OsSe$_{2}$ in Pnnm | PET-OMat-S+D3(BJ) (machine-learned potential) | bulk modulus 159 GPa
AgCu$_{4}$In in P$\bar{6}$m2 | PBEsol | formation energy 0.12 eV per atom
GdPtZn in Pnma | PBE+U | largest spin moment on one atom 6.910 μB
In2Al5Sb7 in I-4m2 | HSE06 | calculated band gap 1.65 eV
B$_{2}$NAs in Pm, strained +4.5% in shear between [001] and [010] | PBEsol | density of states within about 0.4 eV of the Fermi level 0.139 states/eV per atom | energy relative to the unstrained cell 9.197 meV/atom | shear stress 6.444 GPa
Mg$_{4}$S$_{2}$SeTe in Imma, Imma atomic arrangement with 62% mixed pairs | LAK (remark: doubtful: it includes the strain energy of another functional's geometry) | energy relative to the Cmmm order -19.57 meV/atom
Pb$_{2}$SrF$_{6}$ in I4/mmm | PBE | hole mass (harmonic mean over directions) 5.243 m_e
B$_{2}$PN, two-dimensional crystal | PBEsol (remark: doubtful: the differences between the cells may be largely numerical noise or rounding) | mean electron effective mass 0.55 electron masses
A15 V$_{3}$Ge, -4.5% equibiaxial strain in (001), other strain components zero | LDA | calculated band gap 0.00 eV [expt.: unstrained V3Ge (A15, Pm-3n): band gap 0 eV (a metal, no gap)]
IrNiGeSi in P2$_{1}$/m | PET-OMat-S (machine-learned potential) | formation energy -0.45 eV per atom
beta-Si$_{3}$N$_{4}$, +0.75% isotropic strain within the (0001) plane | PBE | strain normal to the (0001) plane -0.286 %
trigonal HfWZrC3 in P3m1, lattice fixed to that of ZrWTaC3 | PBEsol | density of states within about 0.2 eV of the Fermi level 0.250 states/eV per atom
YbZrS$_{2}$F$_{2}$ in P4mm | SevenNet-0 (machine-learned potential) | elastic constant C44 45.61 GPa
BaZnOS in Cmcm, -3% uniaxial strain along [100] | MACE-MPA-0 (machine-learned potential) | energy relative to the unstrained cell 5.160 meV/atom | uniaxial stress, positive in tension -2.693 GPa
Ta$_{3}$Si in Pm$\bar{3}$n, lattice parameters set to V$_{3}$Si values | r2SCAN (remark: without LO-TO splitting) | highest zone-center phonon frequency 434 cm⁻¹
NbAlMo in P3m1 | r2SCAN | density of states within about 0.2 eV of the Fermi level 0.454 states/eV per atom | mean Fermi velocity 4.229 10⁵ m/s
HfSn$_{3}$S$_{8}$ in Pmmm | PBEsol | formation energy -0.42 eV per atom
Au$_{2}$Cu$_{2}$InSn in I4mm | r2SCAN | calculated band gap 0.00 eV
cubic Mg$_{2}$Si | vdW-DF2 | formation energy -0.17 eV per atom [expt.: formation enthalpy -67 kJ/mol]
ZrNiGe$_{2}$ in Pmc2$_{1}$ | revTPSS | density of states within about 0.2 eV of the Fermi level 0.550 states/eV per atom
YIn$_{4}$N$_{5}$ in I4/m | PBE | mean electron effective mass 0.09 electron masses
CdMnSSe in Cm, -0.5% isotropic strain within the (001) plane | SevenNet-0 (machine-learned potential) | volume 25.9 Å³ per atom
Ge$_{3}$SeTe$_{2}$ in C2/m | PBEsol | formation energy -0.17 eV per atom
Fe$_{3}$Co$_{2}$O$_{5}$ in R$\bar{3}$m, -0.5% strain applied along the [0001] axis | PBEsol | calculated band gap 0.00 eV